CrTi7O8(SO4)8 (#1) | r2SCAN meta-GGA | E_f: -2.15 eV atom⁻¹
La2HfSe5 (#62) | r²SCAN+rVV10 | E_f: -2.08 eV atom⁻¹
YIn7Si8O28 (#5) | r²SCANh | E_f: -2.66 eV atom⁻¹
FeCo6Zn3 (#11) | r2SCAN meta-GGA | E_f: -0.01 eV atom⁻¹
UZrC2 (#166) | DFT-LDA | E_f: -0.49 eV atom⁻¹
Cu3CrTe4 (P-43m) | r2SCAN meta-GGA | E_f: -0.16 eV atom⁻¹
monazite-type BiPO4 (#14), NSP calculation | r2SCAN meta-GGA | E_f: -2.09 eV atom⁻¹; vs expt.: BiPO4 (monoclinic, P21/c): formation enthalpy = -1173 kJ/mol
Cd2OS (#122) | r²SCAN+rVV10 | E_f: -0.96 eV atom⁻¹
ThCr2Si2-type SmIr2Si2 | r2SCAN meta-GGA | E_f: -1.17 eV atom⁻¹
HoFeCo (#74) | r2SCAN meta-GGA | E_f: -0.14 eV atom⁻¹
CsLaZnTe3 (#63) | HSEsol | E_f: -1.33 eV atom⁻¹
ilmenite KSbO3 | HSE06 hybrid DFT | E_f: -1.62 eV atom⁻¹
Zr5Mo (C2/m) | r2SCAN meta-GGA | E_f: 0.03 eV atom⁻¹
TaRu2Pt (#123) | r2SCAN meta-GGA | E_f: -0.50 eV atom⁻¹
AuTa3O8 (#14) | r2SCAN meta-GGA | E_f: -2.60 eV atom⁻¹
La3Ni2Si3 (Cmcm) | r2SCAN meta-GGA | E_f: -0.72 eV atom⁻¹
CaAcAl (P63/mmc) | r2SCAN meta-GGA | E_f: -0.25 eV atom⁻¹
Ti2Mn3Si (#194) | r2SCAN meta-GGA | E_f: -0.38 eV atom⁻¹
DyCuIn (#189) | r2SCAN meta-GGA | E_f: -0.51 eV atom⁻¹
Ti3Ga2N (P4132) | r2SCAN meta-GGA | E_f: -1.01 eV atom⁻¹
Ca2SnGe2 (P4/mbm) | r2SCAN meta-GGA | E_f: -0.62 eV atom⁻¹
ordered Mg0.2Zn0.8Se (#156) | r2SCAN meta-GGA | E_f: -0.96 eV atom⁻¹
YAlGeO5 (#55) | r2SCAN meta-GGA | E_f: -3.00 eV atom⁻¹
Nb3W2Mo4 (#139) | r2SCAN meta-GGA | E_f: -0.10 eV atom⁻¹
Y4TlS2 (#63) | r²SCAN+rVV10 | E_f: -1.54 eV atom⁻¹
Pb7Ti8SiO32 (#42) | HSE06 hybrid DFT | E_f: -2.00 eV atom⁻¹
YAg3P2S8 (#15) | r²SCAN+rVV10 | E_f: -0.68 eV atom⁻¹
Li2GaBO4 (#82) | r2SCAN meta-GGA | E_f: -2.36 eV atom⁻¹
ZrTiZnN (#63) | r2SCAN meta-GGA | E_f: -1.22 eV atom⁻¹
Sc2Sn2O7 (P21/m) | r²SCAN+rVV10 | E_f: -2.59 eV atom⁻¹
Fe4Al3Si (C2/m) | r2SCAN meta-GGA | E_f: -0.21 eV atom⁻¹
D024 ZrPd3 (#194), NSP calculation | r2SCAN meta-GGA | E_f: -0.85 eV atom⁻¹; vs expt.: ZrPd3 (P63/mmc): formation enthalpy = -337.6 kJ/mol (powder, direct synthesis calorimetry)